Simulation summary

## trigonal Ba2H2Se(10-11) surface [No. 164], 13.9 Å thick film
HSE06 results
calculated E_gap: 2.74 eV

## hexagonal Ni3Ta [No. 194]
LDA (VWN) results
calculated E_gap: 0.00 eV

## orthorhombic Br2Cl2CuRb2(100) surface [No. 64], 8.1 Å thick film
PBEsol results
remark: doubtful
calculated E_gap: 0.19 eV
measured: bulk Br2Cl2CuRb2 (Cmce): optical gap = 1.88 eV (powder, called the band gap by the source)

## orthorhombic IrPTe [No. 31]
PBEsol+SOC results
remark: doubtful: the gap is so narrow that the bands may be crossed or inverted
calculated E_gap: 0.04 eV

## hexagonal IrN3Sr3(0001) surface [No. 176], 7.9 Å thick film
HSE06 results
calculated E_gap: 0.00 eV

## Nb5In [P4/mmm], (110) surface, 4.8 Å film
r²SCAN+rVV10 results
calculated E_gap: 0.00 eV

## V3PtN [C2/m], (100) surface, 17.6 Å film
r²SCAN+SOC results
calculated E_gap: 0.00 eV

## tetragonal NTiV3 [No. 123]
WC results
calculated E_gap: 0.00 eV

## rhombohedral Se2Y3(11-20) surface [No. 166], 7.8 Å thick film
PBEsol results
calculated E_gap: 0.00 eV

## monoclinic Co2Ir5RhZr8 [No. 8]
HSE06 results
calculated E_gap: 0.00 eV

## orthorhombic AgHS(110) surface [No. 40], 4.3 Å thick film
HSE06 results
calculated E_gap: 3.90 eV

## La2GaAlSi4 [Amm2]
HSE06 results
calculated E_gap: 0.00 eV

## HfTiVSi2Ge [Pmmn]
HSE06 results
calculated E_gap: 0.00 eV

## cubic beryllium carbide (Be2C) [No. 225]
DD-PBE0 results
calculated E_gap: 2.03 eV

## orthorhombic Al3Ti2Zn [No. 65]
HSE12s results
calculated E_gap: 0.00 eV

## orthorhombic AgCl2Cs
HSE06 results
calculated E_gap: 3.65 eV
measured: optical gap = 4.38 eV (powder, indirect, microcrystals grown with NaCl additive (Na/Ag = 0.5), Tauc plot)

## Mg2LaPt2 [I4/mmm], (100) surface, 4.1 Å film
HSE06 results
calculated E_gap: 0.00 eV

## monoclinic Nb2Pt5Rh5(100) surface [No. 12], 15.6 Å thick film
HSE06 results
calculated E_gap: 0.00 eV

## monoclinic AlKSe2 [No. 15]
SCAN results
calculated E_gap: 3.27 eV

## hexagonal C2GaSnZr4(11-20) surface [No. 187], 6.6 Å thick film
LDA results
calculated E_gap: 0.00 eV

## tetragonal Ga2PtZr2(100) surface [No. 127], 16.2 Å thick film
r²SCAN results
calculated E_gap: 0.00 eV

## orthorhombic CaNi2P4(010) surface [No. 70], 9.2 Å thick film
PBEsol results
calculated E_gap: 0.00 eV

## zinc-blende cadmium selenide [No. 216]
PBE0@PBE results
calculated E_gap: 2.07 eV
measured: band gap = 1.7 eV (sphalerite, 300 K, direct)

## monoclinic CdCl8HgK2Pd [No. 8]
GW (G₀W₀@r²SCAN) results
calculated E_gap: 4.28 eV

## RuZnCd5 [Immm]
HSE06 results
calculated E_gap: 0.00 eV

## trigonal Ag3Sc3Se5Te [No. 157]
PBE0 results
calculated E_gap: 2.05 eV

## monoclinic Pd3Ta(100) surface [No. 11], 9.5 Å thick film
r²SCAN+SOC results
calculated E_gap: 0.00 eV

## cubic Ca2H6Ru(111) surface [No. 225], 8.2 Å thick film
GW (G₀W₀@r²SCAN) results
calculated E_gap: 4.19 eV

## hexagonal GdInPt2 [No. 194]
HISS results
calculated E_gap: 0.00 eV

## tetragonal BaGeIr(100) surface [No. 129], 10.5 Å thick film
HSE06 results
calculated E_gap: 0.00 eV

## monoclinic Ca3Cu4Si2(010) surface [No. 12], 4.0 Å thick film
AM05 results
calculated E_gap: 0.00 eV

## monoclinic Al2AsIn3P4 [No. 8]
PBEsol results
calculated E_gap: 1.16 eV